Simulation summary

According to HSE06, tetragonal GeMoO4 (I41md, tetragonal) has a volume per atom of 10.3 Å3/atom.
According to PET-OMAD-S (machine-learned potential), monoclinic CMgN2 (C2/m, monoclinic) has a volume per atom of 10.8 Å3/atom.
According to GGA-PBEsol, tetragonal Co6LuScTi4 (I4/mmm, tetragonal) (at 7.5 GPa) has a volume per atom of 13.0 Å3/atom.
At the HSE06 level, orthorhombic CuO2Sr shows a volume per atom of 14.3 Å3/atom.
According to r²SCAN, orthorhombic CoNbTa (Imma, orthorhombic) has a volume per atom of 15.6 Å3/atom.
According to SevenNet-l3i5 (machine-learned potential), BaCaHgF6 (Imm2) has a volume per atom of 16.4 Å3/atom.
At the PET-OMAD-S (machine-learned potential) level, greenockite (CdS) shows a volume per atom of 24.8 Å3/atom. Experiment gives it a volume of 25.12 Å³/atom (diffraction).
According to HISS, tetragonal CoRh2Sb (I4/mmm, tetragonal) has a volume per atom of 14.6 Å3/atom.
According to vdW-DF3-opt2, hexagonal AsTa (P-6m2, hexagonal) has a volume per atom of 17.2 Å3/atom.
At the GGA-PBEsol level, tetragonal F7K3Zn2 (I4/mmm, tetragonal) shows a volume per atom of 14.5 Å3/atom. Experimentally, F7K3Zn2 (I4/mmm) has a volume of 14.54 Å³/atom (diffraction).
According to PET-OMat-S (machine-learned potential), La2Rh3Al (R-3m) has a volume per atom of 19.4 Å3/atom.
According to BEEF-vdW, hexagonal GaInO7Zn4 (P63/mmc, hexagonal) (biaxially strained by -2.4% in the (0001) plane) has a volume per atom of 12.1 Å3/atom.